DFT results

Calculations on CaScPt2Ga2 [P-3m1] (on the lattice of SrScPt2Ga2) with SCAN+rVV10 yield an average DOS within approximately ±0.2 eV of the Fermi level of 0.562 states/eV per atom.
With r²SCAN, we obtain for LiNbO3-type lithium metatantalate a calculated electronic band gap of 4.36 eV. In the lab, it shows a band gap of 4.8 eV (powder, UV-vis diffuse reflectance).
Calculations on the La-Zr-Ni-Ga compound LaZrNi₄Ga₂ [No. 187] with AM05 yield an average DOS within approximately ±0.2 eV of the Fermi level of 0.743 states/eV per atom.
With HSE06+D3, we obtain for SbF3 [Ama2] (at 0.5 GPa) a volumetric strain of -2.605 %.
With r2SCAN+SOC, we obtain for the calcium cadmium antimonide Ca₃Cd₂Sb₄ [No. 12] (remark: doubtful: it includes the strain energy of another functional's geometry) an E_form of -0.80 eV atom⁻¹.
Calculations on YPdLi4 [F-43m] with r²SCAN yield a crystallographic density D_x of 3.557 g cm⁻³, an average nearest-neighbor distance ⟨d_NN⟩ of 2.750 Å, a unit cell dimension a of 7.469 Å and an average distance from the Li site to its 6 nearest neighbors of 2.641 Å.
With PET-OMat-S (machine-learned potential), we obtain for the V-Os-Pt compound VOsPt₂ [No. 123] a B_0 of 271 GPa.
With SOGGA, we obtain for C₂Si₂TaTi₃ [No. 25] an average DOS within approximately ±0.2 eV of the Fermi level of 0.589 states/eV per atom.
Calculations on MgCd4Se4S [P1] with GGA-PBEsol yield a m_h* (harmonic average over directions) of 0.275 m_e, a VRH shear modulus G of 15.68 GPa, an E_Hill of 42.80 GPa, a frequency of the highest optical mode at Γ in the computed cell of 324.4 1/cm, a ΔE_mix vs. I4̄ MgCd₄S₅ and I4̄ MgCd₄Se₅ of 0.659 meV atom⁻¹ and a ν (Hill average) of 0.364.
With DFT-LDA, we obtain for PbZrF6 [Fm-3m] a mean atomic volume of 21.5 Å³ per atom.
With GGA-PBEsol, we obtain for CFN₂Sc [No. 63] a mean atomic volume of 10.3 Å³ per atom.
Calculations on the silver rhodium sulfide AgRhS₂ [No. 166] with GGA-PBEsol yield a m_h* (harmonic average over directions) of 0.886 m_e.